Computed values

r2SCAN+rVV10 run on AgCuCdSiTe4 in I-4 finished: average volume per atom = 29.2 Å³ per atom
r2SCAN run on Nb3Rh7 in C2/m, (100) surface finished: work function φ = 3.99 eV
r2SCAN+rVV10 run on (11-20)-oriented Mg4Te3S surface in R3m finished: surface energy γ = 0.43 J/m²
HSE06 run on chalcopyrite MgSiAs2 in I-42d finished: calculated VBM–CBM gap = 1.82 eV [experimental value: optical gap 1.83 eV (at an unstated temperature)]
r2SCAN run on Li2MnV(PO4)2 in P21/m finished: B0 = 96 GPa
r2SCAN run on Ba2Pt3 in Cmce finished: G-modulus = 26 GPa, modulus of elasticity = 70 GPa
r2SCAN+rVV10 run on half-Heusler ScPtBi finished: average volume per atom = 22.5 Å³ per atom
r2SCANh run on Bi2SiO5 in Cmc21 finished: average volume per atom = 13.9 Å³ per atom
a photodiode's simulation (drift-diffusion, with HSE06's gap and AMSET on r2SCAN's bands) run on RhSbS in P213 finished: photodiode cut-off frequency = 6.67 GHz, product of 3 dB bandwidth and QE = 6.67 GHz, saturation current density J_sat = 553.7 A/cm², QE (λ = 355 nm) = 100 %
r2SCAN+U run on Nb2MoO6 in P2/c finished: average volume per atom = 11.9 Å³ per atom
r2SCAN run on BaLaPb6 in P4/mmm finished: average volume per atom = 31.7 Å³ per atom
G0W0@r2SCAN (with r2SCAN's spin-orbit coupling added) run on Mg2Sn2As3P in C2 finished: calculated lowest direct G₀W₀ quasiparticle gap including SOC = 1.57 eV, calculated Eg,dir − Eg (G0W0+SOC) = 0.00 eV
r2SCAN run on Pt3Te2 in R32 finished: volumetric mass density = 13.12 g/cm3, energy above the convex hull of competing phases = 42 meV atom⁻¹, cohesive energy = 4.58 eV per atom, density of states at the Fermi level = 0.31 per eV per atom
r2SCAN+rVV10 with independent particles and HSE06's gap, at long wavelengths run on K2LiNbSe4 in Fddd finished: Δn(ω→0) in the IPA = 0.081, static refractive index in the independent-particle approximation = 2.25
r2SCAN+rVV10 run on ScMnGe in P-62m finished: degree of spin polarization of the current = 0.00 %, rms electron velocity at the Fermi level = 1.43 10⁵ m/s, lowest intraband plasma frequency over all polarization directions = 0.73 eV, ρλ product = 44.0 10⁻¹⁶ Ω m², product of bulk resistivity and mean free path along the most favourable axis = 19.7 10⁻¹⁶ Ω m², resistivity–mean free path product along the least favorable axis = 115.3 10⁻¹⁶ Ω m²
r2SCAN run on Mg3PtAl3Ge2 in P-62m finished: formation enthalpy = -0.50 eV per atom